{"formula": "wolframite indium orthotantalate", "sg": "P2/c, monoclinic", "case": "based on the r2SCAN crystal structure", "xc": "mTASK", "theoretical energy gap [eV]": 5.15}
{"formula": "lanthanum copper oxysulfide (LaCuOS)", "sg": "P4/nmm, tetragonal", "case": "based on the r2SCAN crystal structure", "xc": "DD-RSH-CAM with spin-orbit coupling", "theoretical energy gap [eV]": 3.53, "experiment": "optical gap = 3.1 eV (reflectivity)"}
{"formula": "sillenite Bi₁₂TiO₂₀", "case": "based on the r2SCAN crystal structure", "xc": "HSE06", "theoretical energy gap [eV]": 3.55, "experiment": "optical gap = 2.9 eV (sillenite, approximate absorption edge)"}
{"formula": "CdMoTeO6", "sg": "P-421m", "case": "on the r2SCAN+rVV10 structure", "xc": "LC-ωPBE", "theoretical energy gap [eV]": 9.49, "experiment": "band gap = 3.59 eV (tetragonal)"}
{"formula": "zircon-type yttrium orthophosphate", "case": "based on the r2SCAN crystal structure", "xc": "HSE06 with spin-orbit coupling", "theoretical energy gap [eV]": 7.83, "experiment": "optical gap = 8.55 eV (powder, 7 K, exciton peak in VUV luminescence excitation spectrum)"}
{"formula": "copper diphosphide (CuP₂)", "sg": "P2₁/c, monoclinic", "case": "based on the r2SCAN crystal structure", "xc": "LAK", "theoretical energy gap [eV]": 1.22, "experiment": "band gap = 1.51 eV (optical absorption edge at room temperature)"}
{"formula": "1:2 ordered perovskite barium magnesium niobium oxide", "xc": "HSE06", "theoretical energy gap [eV]": 4.36}
{"formula": "delafossite copper indium oxide", "sg": "R3̄m, rhombohedral", "xc": "SCAN", "theoretical energy gap [eV]": 0.68}
{"formula": "1T-ZrS2", "sg": "P-3m1", "xc": "HSEsol", "theoretical energy gap [eV]": 1.71, "experiment": "band gap = 1.68 eV (n-type)"}
{"formula": "Ag₂GeS₃", "sg": "Cmc2₁, orthorhombic", "xc": "AM05", "theoretical energy gap [eV]": 0.47, "experiment": "optical gap = 2.04 eV (extrapolated as for an indirect gap, at an unstated temperature, by diffuse reflectance, on a polycrystalline sample)"}
{"formula": "Sr2YbNbO6", "sg": "P21/c", "xc": "HSE06", "theoretical energy gap [eV]": 4.94}
{"formula": "K₂Ce(PO₄)₂", "sg": "I4₁/amd, tetragonal", "case": "based on the r2SCAN crystal structure", "xc": "LC-ωPBE", "theoretical energy gap [eV]": 8.42, "experiment": "K2Ce(PO4)2 (P21/c): band gap = 2.46 eV (optical absorption)"}